Simulation summary

SiO2 (Ia-3)
functional: r²SCAN
highest zone-centre vibrational wavenumber excluding the longitudinal-optical (LO) shift: 1267 cm-1
relative contribution of the most intense infrared peak in the range 770–1250 cm⁻¹ to the total intensity of the whole spectrum: 50 %
integrated molar absorption coefficient of the strongest IR line from 770 to 1250 cm⁻¹: 1222 km/mol per formula unit
total IR intensity per unit volume between 770 and 1250 cm⁻¹: 46.42 km/mol per Å³
frequency of the most intense IR-active phonon from 770 to 1250 cm⁻¹: 1035 cm-1
observed: SiO2 (rutile (stishovite), P42/mnm): highest zone-centre phonon 967 cm⁻¹ (Raman scattering)